formula; symmetry; system; method; remark; result; measured
monoclinic Al3As7Ga4; Cm; Ge(Al) (site 2 of 3), site fraction 1/6; PBEsol; doubtful: it includes the strain energy of another functional's geometry; energy of substitution 1.53 eV; -
Na2Li2B2O5; P1; -; MACE-MPA-0 (machine-learned potential); -; "vt (polycrystal) 3.401 km s⁻¹; Debye temperature ΘD from the average sound velocity 513.2 K"; -
tetragonal Cl2ILi3(100); I4/mmm; d_slab = 11.6 Å; PBEsol; -; "mean nearest-neighbour (NN) spacing 2.515 angstrom; z_max − z_min of the slab's atomic positions 10.75 angstrom; shortest nearest-neighbor distance 2.382 angstrom"; -
ordered ZnGe0.25Si0.75N2; No. 81; B-for-Zn substitution (site 3 of 3), 1/8 substitution; PBE; -; "calculated largest eigenvalue gap in the neighborhood of the Fermi level 2.317 eV; calculated highest occupied to lowest unoccupied eigenvalue gap 0.000 eV"; -
monoclinic GeP; -; sheet, 2 layers thick; PBE0@PBE; -; calculated electronic band gap 2.30 eV; bulk GeP (C2/m): band gap 0.9 eV
cubic PtRu3(111); Pm-3m; d_slab = 8.8 Å; PBEsol; -; calculated electronic band gap 0.00 eV; -
orthorhombic N2TiZr3(010); Amm2; d_slab = 7.7 Å; LDA; -; DOS near EF (about ±0.2 eV) 0.929 states/eV per atom; -
SnGe3Si2N8; Pm; C substituting for N (site 1 of 8), 6.25% C; HSE06@PBE; -; "calculated largest eigenvalue gap in the neighborhood of the Fermi level 1.665 eV; calculated highest occupied to lowest unoccupied eigenvalue gap 1.665 eV; total magnetization of the cell 1 μB; max. atomic spin moment ms 0.232 μB"; -
rhombohedral Al2CS; R3m; P(C), at a (0001) biaxial strain of -2% (ordered structure's axes), site fraction 1/7; LDA; -; energy of substitution -0.62 eV; -
IrAl; P3m1; under -3% of biaxial strain in the (0001) plane; LDA; -; DOS near EF (about ±0.4 eV) 0.548 states/eV per atom; -
In2AlN3; P3m1; C substituting for N (site 6 of 6), 1 in 18; PBEsol; doubtful; energy of substitution 3.67 eV; -
orthorhombic N5Sc3Y2(010); Immm; d_slab = 4.7 Å; PBE; -; "mean nearest-neighbour (NN) spacing 2.177 angstrom; z_max − z_min of the slab's atomic positions 2.791 angstrom; shortest nearest-neighbor distance 2.114 angstrom"; -
SbI3Cl2F6; P-1; -; PBE+D3(BJ); -; avg. NN distance (F) 1.960 angstrom; -
4H diamond (C); P63/mmc; (0001) surface, 4.1 Å film, hydrogen-capped; r2SCAN; -; electron affinity (EA) 0.68 eV; -
tetragonal γ-AlLiO2; -; -; PET-OMat-S (machine-learned potential); -; cell volume per atom 10.7 Å3/atom; volume 10.43 Å³/atom (345 K, diffraction)
triclinic SSe7Sn4; P1; -; PBEsol; -; calculated electronic band gap 1.05 eV; -
cubic Al2OsRh(110); Fm-3m; d_slab = 16.9 Å; r²SCAN+SOC; doubtful: it includes the strain energy of another functional's geometry; E_surf 2.53 J/m^2; -
PbSbS2Br; C2/m; As substituting for S (4-fold site), 1 in 12; PBE+D3; -; "calculated largest eigenvalue gap in the neighborhood of the Fermi level 0.757 eV; calculated highest occupied to lowest unoccupied eigenvalue gap 0.000 eV"; -
monoclinic GeSe4Sn; C2/m; -; r2SCAN; doubtful: the gap is so narrow that the bands may be inverted; CBM effective mass 0.27 m_e; -
orthorhombic In3Na2Pb3; Pmmm; -; PET-OMat-S (machine-learned potential); -; "Hill-averaged shear modulus GH 11.20 GPa; E_Hill 29.92 GPa"; -
cubic BN(110); -; d_slab = 6.4 Å; MS2; doubtful: it includes the strain energy of another functional's geometry; E_surf 3.10 J/m^2; -
3C-CSi; F-43m; neutral v(C), Si-rich case, periodic cell with 54 atoms; SevenNet-l3i5 (machine-learned potential); -; formation energy 2.07 eV; -
monoclinic C4GeSi3Sn2; Cm; neutral Kr(i), 30-atom cell, chemical potentials of the pure elements; r²SCAN+rVV10+SOC; doubtful: it includes the strain energy of another functional's geometry; formation energy 6.49 eV; -
Ni2GeSi; Pmn21; (010) surface, 10.7 Å film; PBE; -; E_surf 1.62 J/m^2; -